Simulation summary

Calculations on orthorhombic ordered In0.4Ga0.6Sb in Imm2, no. 44 ([100] axis strained by -3.6%, remaining dimensions unchanged) with PBEsol yield a total energy per atom referenced to zero strain of 11.71 meV atom⁻¹ and a uniaxial normal stress (compression negative) of -3.363 GPa.
Calculations on antiperovskite Fe3GaC with PET-OMat-S (machine-learned potential) yield a Voigt–Reuss–Hill shear modulus of 116.8 GPa, a VRH Young's modulus of 293.3 GPa, an elastic tensor component C11 of 416.3 GPa, an elastic tensor component C12 of 92.43 GPa, an elastic tensor component C44 of 93.61 GPa and a ν (Hill average) of 0.256.
With PBE, we obtain for monoclinic HfSn3O8 (hafnium tin oxide) in C2/m, no. 12 a calculated minimum direct band gap of 1.778 eV.
With PBE, we obtain for tetragonal Sr2TiSnO6 (strontium titanium tin oxide) in P4/m, no. 83 an average electron effective mass of 0.44 mₑ.
With PBEsol, we obtain for LaNbO4 in P-4m2 (remark: doubtful) an average electron effective mass of 0.65 mₑ.
With PET-MAD-S 1.6 (machine-learned potential), we obtain for monoclinic Ga5AlN6 (gallium aluminum nitride) in Cm, no. 8 a B0 of 192 GPa.
Calculations on TaW in Cmmm (-2.25% uniaxial strain along [001]) with MACE-MPA-0 (machine-learned potential) yield a total energy per atom referenced to zero strain of 6.829 meV atom⁻¹ and a uniaxial normal stress (compression negative) of -5.707 GPa.
With rev-vdW-DF2, we obtain for argutite (GeO2) an elastic tensor component C33 of 477.9 GPa, an elastic tensor component C44 of 130.4 GPa, a ν (Hill average) of 0.237, a polycrystalline longitudinal sound velocity of 7.937 km s⁻¹, a transverse elastic wave velocity in the polycrystal of 4.662 km s⁻¹ and an elastic Debye temperature θD of 719.2 K. Experiment gives it a C33 of 599.4 GPa (single crystal, ultrasonics), a C44 of 161.5 GPa (rutile structure, 298 K), a Poisson's ratio of 0.256 (rutile, 293 K, Hill average of single-crystal elastic constants, ultrasonic pulse), a longitudinal speed of sound of 8.56 km/s (rutile, 298 K), a transverse speed of sound of 4.85 km/s (rutile, polycrystal) and a Debye temperature of 773.3 K (rutile, 293 K, from elastic constants, Hill average of single-crystal elastic constants, ultrasonic pulse).
Calculations on MgO in Fm-3m with PBE+D3 yield an atomic volume of 9.4 Å3/atom. Measurements on it find a volume of 9.33 Å³/atom (298 K, diffraction).
With PBEsol, we obtain for ZrPdSi2 in Pmc21 an atomic volume of 15.9 Å3/atom.
With PBEsol, we obtain for rhombohedral LaNdH6 (lanthanum neodymium hydride) in R-3m, no. 166 an electronic density of states near the Fermi level (within about 0.2 eV) of 0.211 states/eV per atom, a spin polarisation near the Fermi level of 89.60 % and a maximum local spin moment of 3.116 μ_B.
With PET-OMat-S (machine-learned potential), we obtain for CrMnB8 in C2/m a B0 of 269 GPa.
Calculations on hexagonal VNbS4 (vanadium niobium sulfide) in P-6m2, no. 187 with PBE+D3(BJ) yield an electronic density of states near the Fermi level (within about 0.2 eV) of 0.626 states/eV per atom, a spin polarisation near the Fermi level of -19.51 % and a maximum local spin moment of 0.812 μ_B.
With PBE, we obtain for Ga2PAs in P-4m2 an atomic volume of 22.2 Å3/atom.
With vdW-DF-cx, we obtain for TaMo3S7Te in Cm a calculated VBM–CBM gap of 0.00 eV.
With BLYP, we obtain for rhombohedral ordered Si0.5Sn0.5 in R3m, no. 160 (remark: doubtful: it includes the strain energy of another functional's geometry) a heat of formation of 0.23 eV per atom.